| Compound | Symmetry | System | Functional | Remark | Result | observed |
|---|---|---|---|---|---|---|
| AlBN2 | P3m1 | -3% biaxial strain in the (0001) plane, other dimensions held | PBE | - | computed minimum direct energy gap 4.555 eV | - |
| PdLi2O2 | Immm, #71 | +3% biaxial strain in the (100) plane | PET-OMat-S (machine-learned potential) | - | ΔE vs. the undeformed cell 8.877 meV per atom; average in-plane stress (tensile positive) 4.278 GPa | - |
| Ni2PtPd | Cmmm, #65 | - | revPBE | - | net magnetic moment μ 0.53 Bohr magnetons per atom | - |
| ordered Cd0.2Hg0.8Te | I-4m2, #119 | - | PET-OMat-S (machine-learned potential) | - | ΔHf -0.22 eV atom⁻¹ | - |
| SrHfI2 | P-3m1 | - | SevenNet-l3i5 (machine-learned potential) | - | polycrystalline shear modulus in the Voigt-Reuss-Hill approximation 25.22 GPa; E_Hill 63.93 GPa; second-order elastic constant C11 78.64 GPa; second-order elastic constant C12 34.37 GPa; second-order elastic constant C13 27.86 GPa; second-order elastic constant C33 75.41 GPa | - |
| Ga2YN3 | P-3m1, #164 | - | PET-MAD-S 1.6 (machine-learned potential) | without LO-TO splitting | highest Γ-point phonon frequency 664 cm^-1 | - |
| 1T-NbSe2 | - | -0.5% biaxial strain in the (0001) plane | GFN1-xTB (tight binding) | - | cell volume per atom 17.1 Å^3/atom | unstrained NbSe2 (P-6m2): volume = 22.24 Å³/atom (diffraction) |
| ordered Hf0.5Zr0.5S0.75Se1.25 | P3m1, #156 | +1% biaxial strain in the (0001) plane | PBE+D3(BJ) | doubtful: the gap is so narrow that the bands may be inverted | harmonic mean of the directional hole effective masses 0.259 m0 | - |
| MoZrHf2N4 | P2/m, #10 | - | PET-OMat-S (machine-learned potential) | - | polycrystalline shear modulus in the Voigt-Reuss-Hill approximation 118.8 GPa; E_Hill 309.5 GPa; isotropic Poisson ratio (VRH) 0.303; polycrystalline longitudinal sound velocity 6.205 km s⁻¹; vt (polycrystal) 3.299 km s⁻¹; Debye temperature ΘD from the average sound velocity 487.4 K | - |
| MoNbS3Se | P3m1, #156 | at 6 GPa | PBE+D3(BJ) | - | unit-cell edge length a 3.197 Å; unit-cell edge length c 11.52 Å; calculated density 5.931 g/cc; nearest-neighbor distance averaged over all atoms 2.430 Å; shortest center-to-vertex distance in the Mo coordination polyhedron 2.386 Å; maximum distance from Mo to its first-shell neighbors 2.511 Å | - |
| Pd5Co3Ni2 | Cmmm | - | PBE | - | cell volume per atom 13.3 Å^3/atom | - |
| SrAsFeReO6 | R3 | - | PET-OMat-S (machine-learned potential) | - | cell volume per atom 13.6 Å^3/atom | - |